HSE predicts that Ag₂P₃ (space group C2/m, no. 12) has a calculated minimum direct band gap of 1.56 eV and a calculated band gap with SOC of 1.00 eV.
HSE predicts that LiBO₂ (space group I4̄2d, no. 122) has a calculated minimum direct band gap of 9.29 eV. Experimentally, LiBO2 (P21/c) has an optical gap of 7.56 eV (vacuum-UV transmission cutoff).
r2SCAN+U predicts that YMn2O5 (space group Pbam) has a calculated minimum direct band gap of 1.80 eV. Experimentally, YMn2O5 (Pbam) has an optical gap of 1.21 eV.
r²SCAN predicts that ordered Mg₀.₅Hg₀.₂₅Cd₀.₂₅Se (space group I4̄2m, no. 121) has a calculated minimum direct band gap of 1.51 eV.
HSE gives Ag₂ZnSnTe₂Se₂ (space group C2, no. 5) a calculated minimum direct band gap of 0.55 eV and a calculated band gap with SOC of 0.40 eV.
r²SCAN predicts that Li₅ReN₄ (space group Pmmn, no. 59) has a calculated minimum direct band gap of 3.30 eV.
HSE predicts that IrSbSe₄ (space group C2/m, no. 12) has a calculated minimum direct band gap of 1.11 eV and a calculated band gap with SOC of 0.95 eV.
HSE gives Ba8V7O22 (space group R-3m) a calculated minimum direct band gap of 0.74 eV and a calculated band gap with SOC of 0.35 eV.
HSE predicts that Ca₂Mn₃O₈ (space group C2/m, no. 12) has a calculated minimum direct band gap of 3.61 eV, a volumetric mass density of 4.17 g/cm³ and a signed distance to the hull of all other phases (positive above) of -73 meV/atom.
r²SCAN predicts that 2H-BaNiO₃ (space group P6₃/mmc, no. 194) has a calculated minimum direct band gap of 1.73 eV.
HSE gives CsTmSiS₄ (space group P2₁2₁2₁, no. 19) (remark: 4f levels left out) a calculated minimum direct band gap of 4.09 eV and a calculated band gap with SOC of 4.03 eV.
r2SCAN+rVV10 predicts that wurtzite ZnO has a calculated minimum direct band gap of 1.19 eV. In experiments on ZnO (P63mc), the band gap is 3.37 eV (powder, 10 K, photoluminescence).
HSE predicts that AgCuCdSiS4 (space group Pc) has a calculated minimum direct band gap of 2.54 eV and a calculated band gap with SOC of 2.52 eV.
HSE predicts that Sr₃AlO₄F (space group I4/mcm, no. 140) has a calculated minimum direct band gap of 6.30 eV.
HSE predicts that Li2PbO3 (space group C2/c) has a calculated minimum direct band gap of 2.48 eV and a calculated band gap with SOC of 2.28 eV.
r2SCAN+rVV10 predicts that BaAg₂Te₂ (space group Pnma, no. 62) has a calculated minimum direct band gap of 1.10 eV.
HSE gives K2TeO3 (space group P-3) a calculated minimum direct band gap of 5.04 eV, a calculated band gap with SOC of 4.83 eV, a volumetric mass density of 3.40 g/cm³ and a signed distance to the hull of all other phases (positive above) of -107 meV/atom.
HSE gives KGaTe₂ (space group I4̄2d, no. 122) a calculated minimum direct band gap of 2.13 eV.
HSE predicts that Ag₂BeSnS₄ (space group I4̄2m, no. 121) has a calculated minimum direct band gap of 1.51 eV, a volumetric mass density of 4.62 g/cm³ and a signed distance to the hull of all other phases (positive above) of 35 meV/atom.
HSE gives Bi2O2S (space group Pnnm) a calculated minimum direct band gap of 2.04 eV and a calculated band gap with SOC of 1.26 eV.
r2SCAN+rVV10 predicts that cubic perovskite BaTiO₃ (no spin) has a calculated minimum direct band gap of 2.29 eV. As measured, BaTiO3 (Pm-3m) has a band gap of 3.41 eV (thermal gap from high-temperature equilibrium conductivity (above 600 C), conductivity minimum vs PO2).
HSE gives Ba3Fe10SnO20 (space group C2/m) a calculated minimum direct band gap of 3.80 eV.
r2SCAN+U predicts that LuNiO₃ perovskite (space group P2₁/c, no. 14) has a calculated minimum direct band gap of 0.56 eV.
HSE predicts that PbGeS2 (space group Pmc21) has a calculated minimum direct band gap of 1.81 eV and a calculated band gap with SOC of 1.09 eV.